In the lab, Sn4Ir (I41/acd) shows a band gap of 0 eV (a metal, no gap). Within r²SCAN, Sn4Ir (space group Ccce) is found to have a calculated band gap of 0.00 eV.